Computed values

formula  symmetry  case  functional  remark  result  expt.
C15 YFe2  #227  -  vdW-DF-cx  -  net moment 0.96 μB/atom  saturation moment per atom 1 μB (10 K, saturation magnetisation)
Heusler Co2MnSi  -  -  B3LYP  -  energy of formation -0.27 eV/atom  formation enthalpy -169.6 kJ/mol, or -0.4394 eV/atom (powder, 298 K, high-temperature direct synthesis calorimetry)
hexagonal GeO2  -  -  MACE-MPA-0 (a learned potential that was trained on PBE), at its own relaxed structure and not DFT's  -  energy of formation -1.55 eV/atom  formation enthalpy -131.7 kcal/mol (quartz type)
orthorhombic chromium carbide (Cr3C2)  #62  -  MS2  in its own antiferromagnetic order  net moment 0.00 μB/atom  -
tetragonal KN3  -  geometry optimized with r2SCAN  DFT (PBEsol)  on the structure from r²SCAN  electronic permittivity 2.58  electronic permittivity 2.3
elpasolite Cs2NaFeCl6  -  -  DFT (PBEsol)  -  energy of formation -1.54 eV/atom  -
monoclinic zirconium selenide (ZrSe3)  #11  -  MS2  -  volume 24.7 Å³/atom  volume 23.74 Å³/atom (diffraction)
D024 HfPd3  -  geometry optimized with r2SCAN  RPA  -  energy of formation -0.92 eV/atom  formation enthalpy -354 kJ/mol (powder, direct synthesis calorimetry)
monoclinic CsSbSe2  #14  -  AM05  -  volume 36.6 Å³/atom  volume 35.65 Å³/atom (diffraction)
monoclinic Ba2ZnSi2O7  #15  -  r2SCAN+rVV10  -  volume 14.7 Å³/atom  volume 14.81 Å³/atom (293 K, diffraction)
dhcp La  #194  -  MS2  -  bulk modulus 24 GPa  bulk modulus 24.3 GPa (dhcp)
CdCl2  R-3m  -  vdW-DF3-opt2  -  volume 24.7 Å³/atom  volume 24.94 Å³/atom (diffraction)